Calculated properties

[DD-RSH-CAM] Mg3BN3 (magnesium boron nitride) [P4/mmm], started as Pmmm: theoretical E_g (direct) = 2.107 eV
[TASK] Ag2NaInBr4 [P2/m], on the lattice of K2NaInBr4: theoretical E_g (direct) = 3.892 eV
[HSE06 hybrid DFT] Pb3SnSe4 [R-3m], -2% biaxial strain in the (0001) plane (remark: doubtful: the gap is so narrow that the bands may be crossed or inverted): theoretical E_g (direct) = 0.356 eV
[r2SCAN+D3(BJ)] CsBrF2 [P63/mmc]: theoretical E_g (direct) = 3.709 eV
[HSE12s+SOC] Ca4Mg2Sb3As [Cm]: theoretical E_g (direct) = 1.589 eV
[r2SCAN meta-GGA] Sc4In3N7 [Immm]: theoretical E_g (direct) = 1.836 eV
[DD-r2SCANH] NOF (nitrosyl fluoride) [P212121], at 4.5 GPa (remark: doubtful: the cells may differ in a second way, such as a distortion that only some of them made, so their differences needn't come from the stated change): theoretical E_g (direct) = 5.877 eV
[HSE06 hybrid DFT] RbNa2H3 [Immm], +1.5% uniaxial strain along [001], other dimensions held: theoretical E_g (direct) = 4.135 eV, strain energy = 0.435 meV atom⁻¹, stress along the uniaxial loading direction (positive for tension) = 0.494 GPa
[LAK] SnPtS4 [P2/m]: theoretical E_g (direct) = 0.346 eV
[HSE06 hybrid DFT] Ta2O5 [C2/m], -2% biaxial strain in the (100) plane: theoretical E_g (direct) = 4.388 eV [experiment: unstrained Ta2O5 (Amm2): band gap 4.0 eV (powder, diffuse reflectance)]
[HSE06+D3(BJ)] ordered CdCl1.5Br0.5 [Pmm2]: theoretical E_g (direct) = 3.934 eV, harmonic average of the effective mass of holes over crystal directions = 0.819 mₑ, polycrystalline shear modulus in the Voigt-Reuss-Hill approximation = 8.66 GPa, E_VRH = 23.17 GPa, ν (Hill average) = 0.338
[HSE06 hybrid DFT] ordered Mg0.5Hg0.5Se [Pmn21]: theoretical E_g (direct) = 1.364 eV
[GW (G0W0 from r2SCAN)] ordered In0.8Ga0.2P [R3m]: theoretical E_g (direct) = 1.352 eV [experiment: In0.8Ga0.2P (alloy, F-43m): band gap 1.54 eV (single crystal, 300 K, direct, absorption)]
[WC] Na2WO4 (sodium tungstate) [I-42m]: theoretical E_g (direct) = 4.977 eV
[BLYP+D3] Ag2GaAlO4 [Pmma]: theoretical E_g (direct) = 1.055 eV
[HSE06 hybrid DFT] Sc3In3Ga2N8 [P2/m], +2.4% biaxial strain in the (010) plane, other dimensions held: theoretical E_g (direct) = 2.202 eV
[r2SCAN0] TiSnPtS6 [R3], at 8 GPa: theoretical E_g (direct) = 1.878 eV
[HSE06 hybrid DFT] CaCd7O8 [P3m1]: theoretical E_g (direct) = 1.599 eV
[LDA (VWN)] GaAl2As3 [Cmc21]: theoretical E_g (direct) = 1.169 eV
[HSE06 hybrid DFT] CuGa3P2Se2 [P-4m2]: theoretical E_g (direct) = 1.588 eV, harmonic average of the effective mass of holes over crystal directions = 0.319 mₑ
[HSE06 hybrid DFT] SnGeSb2S5 [R3m]: theoretical E_g (direct) = 0.214 eV
[DFT-LDA] ordered Mg0.6Zn0.4Te [I-4m2], +0.75% uniaxial strain along [001]: theoretical E_g (direct) = 1.642 eV
[DFT-LDA] zinc-blende GaN [F-43m], +3.6% shear strain between [110] and [001]: theoretical E_g (direct) = 1.861 eV [experiment: unstrained GaN (zinc-blende, F-43m): band gap 3.27 eV (approximate value)]
[WC] BaSrSeTe [R3m]: theoretical E_g (direct) = 2.413 eV
[r2SCANh] Nb2FePtSn2 [I-42d], +3% biaxial strain in the (100) plane: theoretical E_g (direct) = 1.344 eV, strain energy = 30.86 meV atom⁻¹, mean in-plane normal stress in the tension-positive convention = 8.522 GPa
[LC-ωPBE+SOC] Tl2SnPbS3 [Cm] (remark: doubtful: it relaxed to a cell whose proportions differ from the given one's by over 8%): theoretical E_g (direct) = 5.219 eV
[AM05] CsAgSnCl6 [P312], +4.5% shear strain between [11-20] and [1-100]: theoretical E_g (direct) = 1.882 eV
[HSE06+D3] Au2N2C2SO [Pm], +2% biaxial strain in the (001) plane: theoretical E_g (direct) = 3.382 eV
[evGW0@r2SCAN] Na2CuTaS4 [I-42m]: theoretical E_g (direct) = 2.598 eV
[DFT-LDA] IrSF [P3m1], at 4 GPa: theoretical E_g (direct) = 1.918 eV
[DFT (PBEsol)] AlN (aluminum nitride) [R3m]: theoretical E_g (direct) = 4.070 eV [experiment: AlN (F-43m): smallest direct gap 5.93 eV (film, spectroscopic ellipsometry)]
[HISS+SOC] CdHgSe2 [Pmn21]: theoretical E_g (direct) = 0.809 eV